First-principles data

## tetragonal Cu₄HfYZr₆ in #107
r2SCAN+SOC results
volume: 20 Å³ per atom

## orthorhombic AlN₃Sc₂ in #36
LDA results
electron effective mass: 0.48 electron masses

## tetragonal CdLuSn₂ in #129
r2SCAN results
volume: 24 Å³ per atom

## orthorhombic AgAl₄CuPt₂ in #65, fixed CuPt₂NiAl₄ cell
PBEsol results
density of states within about 0.2 eV of the Fermi level: 0.232 states/eV per atom

## tetragonal neptunium tetrabromide in #141
PBEsol results
magnetic moment: 0.6 μB per atom

## tetragonal Bi₂Ca₂SeSr₂ in #139, pressurized to 1 GPa
OFR2 results
median energy of the optical transitions: 2.882 eV

## hexagonal AlGaNp in #194
OFR2 results
magnetic moment: 1.1 μB per atom

## cubic Cd₃I₃Sb in #221
LDA results
formation energy: -0.5 eV per atom

## cubic GaNiW₆ in #200
r2SCAN results
reflectance at 589 nm: 58.73 %
refractive index at 589 nm: 3.872
refractive index at 193 nm: 1.922

## cubic antiperovskite Ca₃GeO, +3% equibiaxial strain in (001), other strain components zero
HSE06 results
remark: doubtful
median energy of the optical transitions: 3.386 eV

## orthorhombic titanium monoselenide in #62, -3.6% equibiaxial strain in (001), other strain components zero
LAK results
computed band gap: 0.0 eV

## Nb2RuCo3 in R-3m
PBEsol results
density of states within about 0.2 eV of the Fermi level: 1.486 states/eV per atom

## V5Te4 in I4/m, +0.75% shear strain between [001] and [110]
PBEsol results
mean distance to the nearest neighbour: 2.623 Å
shortest distance from Te to its first shell of neighbours: 2.733 Å
longest distance from Te to its first shell of neighbours: 2.807 Å

## tetragonal calcium acetylide in #139
PBEsol results
formation energy: 0.1 eV per atom
experimental value: formation enthalpy -59.8 kJ/mol (C11, 298 K)

## Rh3Ru5 in P2/m, at 6 GPa
r2SCAN results
longest distance from Ru to its first shell of neighbours: 2.679 Å
change in volume: -1.799 %

## rhombohedral As₄Ga₄HgS in #160, -2.4% biaxial strain parallel to (10-10)
HSE06 results
computed smallest direct gap: 1.283 eV
energy relative to the unstrained cell: 13.13 meV/atom
mean in-plane stress, positive in tension: -3.816 GPa

## trigonal Co₆NiSn₂Ta₂ in #156
HSE06 results
density of states within about 0.4 eV of the Fermi level: 0.587 states/eV per atom

## trigonal Mn₂Ni₃Zn in #164
PET-OMat-S (machine-learned potential) results
bulk modulus: 165 GPa

## CaPb2Te3 in Immm
LDA results
electron effective mass: 0.16 electron masses

## tetragonal Ba₂F₆Zn in #139, -3% biaxial strain parallel to (110)
HLE16 results
computed smallest direct gap: 7.635 eV

## monoclinic C₄H₆O₂ in #14, pressurized to 1.5 GPa
evGW0@r2SCAN results
computed smallest direct gap: 9.088 eV

## Cu3Tl2SeS in R3m
HSE06 results
density of states within about 0.2 eV of the Fermi level: 0.185 states/eV per atom

## ZnWO4 in P2/c
HSE06 results
lattice constant a: 4.704 Å
lattice constant b: 5.744 Å
lattice constant c: 4.930 Å
density: 7.810 g/cm³
mean distance to the nearest neighbour: 1.870 Å
β of the conventional cell: 90.79 °
experimental value: a = 4.699, b = 5.729, c = 4.937 Å (single crystal, 293 K, single-crystal X-ray diffraction, on the paper's own axes), density 7.87 g/cm³

## α-AgGaO2 in R-3m
DSH results
computed band gap: 2.5 eV
experimental value: band gap 2.38 eV (α, delafossite)